{"compound": "scandium bismuth oxide ScBiO₃", "space_group": "R3c, #161", "method": "PBE", "lattice constant a [Å]": 5.781, "lattice constant c [Å]": 14.61, "density [g/cm³]": 7.116, "mean distance to the nearest neighbour [Å]": 2.111}
{"compound": "TiGe₃O₈", "space_group": "C2/m, #12", "method": "PBE", "remark": "without LO-TO splitting", "highest zone-center phonon frequency [cm-1]": 776}
{"compound": "ordered ZnSn₀.₅Ge₀.₅O₃", "space_group": "R3, #146", "system": "+3% uniaxial strain along [0001]", "method": "HSE06@PBE", "computed band gap [eV]": 3.0}
{"compound": "cadmium metasilicate", "space_group": "C2/m, #12", "system": "-1.5% biaxial strain in the (100) plane", "method": "HSE06@PBE", "computed band gap [eV]": 3.8, "experiment": "unstrained CdSiO3 (P21/c): band gap = 5.1 eV (powder, 10 K, synchrotron UV-VUV luminescence excitation edge)"}
{"compound": "TiTa₅Ru₆ intermetallic", "space_group": "P2/m, #10", "system": "-1% biaxial strain in the (010) plane", "method": "PBE", "density of states within about 0.4 eV of the Fermi level [states/eV per atom]": 0.622, "energy relative to the unstrained cell [meV/atom]": 3.859, "mean in-plane stress, positive in tension [GPa]": -3.953}
{"compound": "ordered WS₀.₅Se₀.₅Te", "space_group": "P3m1, #156", "system": "-1.5% biaxial strain in the (0001) plane", "method": "SevenNet-0+D3(BJ) (machine-learned potential)", "remark": "without LO-TO splitting", "highest zone-center phonon frequency [cm-1]": 334}
{"compound": "ordered Ga₁.₅Al₀.₅O₃", "space_group": "Cm, #8", "system": "+1% biaxial strain in the (001) plane", "method": "PBE", "energy relative to the unstrained cell [meV/atom]": 1.924, "mean in-plane stress, positive in tension [GPa]": 3.244}
{"compound": "Al₄N₂AsSb", "space_group": "P4̄2m, #111", "method": "r2SCAN", "density [g/cm³]": 4.163, "mean distance to the nearest neighbour [Å]": 2.101, "lattice constant a [Å]": 4.784, "lattice constant c [Å]": 5.796, "mean distance from the N site to its 4 nearest neighbours [Å]": 1.919}
{"compound": "orthorhombic MgGeN2", "space_group": "Pna21", "system": "-1% biaxial strain in the (001) plane", "method": "LDA", "longest distance from N to its first shell of neighbours [Å]": 2.078, "strain normal to the (001) plane [%]": 0.667}
{"compound": "Mg₃PAs", "space_group": "Pmm2, #25", "system": "+1% biaxial strain in the (001) plane", "method": "PBEsol", "energy relative to the unstrained cell [meV/atom]": 1.569, "mean in-plane stress, positive in tension [GPa]": 1.103}
{"compound": "ordered Sc₀.₅In₀.₅N", "space_group": "P3̄m1, #164", "system": "+1.2% uniaxial strain along [0001]", "method": "PBE", "mean transverse strain [%]": -0.220}
{"compound": "Pb2SnTiO6", "space_group": "P21/c", "system": "+3% biaxial strain in the (001) plane, other dimensions held", "method": "LDA", "mean electron effective mass [m_e]": 0.39}
{"compound": "W₂MoTe₂SSe₃", "system": "two-dimensional (2D) nanosheet, -0.75% biaxial strain in its plane", "method": "PBE", "remark": "doubtful", "electron affinity [eV]": 3.5}
{"compound": "tungsten ditelluride", "system": "two-dimensional (2D) nanosheet", "method": "HSEsol", "remark": "doubtful: the step to a band edge, which was taken from another method's bands, may not hold here", "electron affinity [eV]": 3.3}
{"compound": "HfZr₂SiN₄", "space_group": "Pmm2, #25", "method": "r2SCAN", "formation energy [eV/atom]": -1.4}
{"compound": "Hf₂Si₃C₅", "space_group": "P3m1, #156", "method": "SCAN", "formation energy [eV/atom]": -0.2}
{"compound": "matlockite (PbFCl)", "system": "at 4 GPa", "method": "PBEsol", "hole mass (harmonic mean over directions) [m_e]": 0.820, "melting point [K]": 1114, "experiment": "PbFCl (P4/nmm) at ambient pressure: melting point = 874 K"}
{"compound": "Cs2Se", "space_group": "P63/mmc", "system": "at 1 GPa", "method": "PBE", "volume [Å³/atom]": 41}
{"compound": "ordered Mg₀.₅Zn₀.₅O", "space_group": "R3̄m, #166", "method": "r2SCAN", "computed band gap [eV]": 3.6, "experiment": "Mg0.5Zn0.5O (alloy): band gap = 4.5 eV (film, metastable solid solution)"}
{"compound": "WMoN2", "space_group": "P-6m2", "system": "-2.4% biaxial strain in the (0001) plane", "method": "PET-OMat-S (machine-learned potential)", "volume [Å³/atom]": 10}
{"compound": "Co2Ni", "space_group": "P4/nmm", "method": "optB86b-vdW", "computed band gap [eV]": 0.0}
{"compound": "ordered W₀.₅Mo₀.₅S₂", "space_group": "P6̄m2, #187", "system": "+1.5% biaxial strain in the (0001) plane", "method": "PBE+D3(BJ)", "lattice constant a [Å]": 3.198, "lattice constant c [Å]": 12.04, "density [g/cm³]": 6.352, "mean distance to the nearest neighbour [Å]": 2.413, "shortest distance from W to its first shell of neighbours [Å]": 2.417, "longest distance from W to its first shell of neighbours [Å]": 2.417}
{"compound": "cobalt nickel silicide CoNi₂Si₆", "space_group": "Immm, #71", "method": "PBE", "volume [Å³/atom]": 13}
{"compound": "layered double perovskite BaLaCo₂O₆", "method": "r2SCAN", "formation energy [eV/atom]": -2.2}
{"compound": "lutetium cobalt oxide Lu₃CoO₆", "space_group": "Cmc2₁, #36", "method": "r2SCAN", "largest spin moment on one atom [μB]": 2.930}
{"compound": "lithium barium silicide Li₂BaSi₄", "space_group": "Ima2, #46", "method": "PBE", "remark": "without LO-TO splitting", "highest zone-center phonon frequency [cm-1]": 486}
{"compound": "Sc₃Zn₂CdGa₃O₁₂", "space_group": "Cm, #8", "system": "-3% uniaxial strain along [010]", "method": "HSE06", "computed band gap [eV]": 3.9}
{"compound": "β-MnO2", "space_group": "P42/mnm", "method": "PBE", "density of states within about 0.2 eV of the Fermi level [states/eV per atom]": 0.194, "largest spin moment on one atom [μB]": 2.212, "experiment": "ordered moment = 2.34 μB (for Mn)"}
{"compound": "ordered Hf₀.₄Ti₀.₆N", "space_group": "R3̄m, #166", "method": "LAK", "density of states within about 0.2 eV of the Fermi level [states/eV per atom]": 0.360}
{"compound": "Ge₂Y₂Te₅", "space_group": "P3̄m1, #164", "system": "+0.75% biaxial strain in the (0001) plane", "method": "HSE06@PBE", "computed band gap [eV]": 1.3}
{"compound": "cobalt hafnium fluoride CoHfF₆", "space_group": "Fm3̄m, #225", "method": "r²SCAN+rVV10", "spin polarisation near the Fermi level [%]": -100, "largest spin moment on one atom [μB]": 2.631}
{"compound": "wurtzite gallium phosphide", "space_group": "P6₃mc, #186", "system": "+1.5% biaxial strain in the (11-20) plane", "method": "GFN1-xTB (tight binding)", "energy relative to the unstrained cell [meV/atom]": 4.444, "mean in-plane stress, positive in tension [GPa]": 2.076}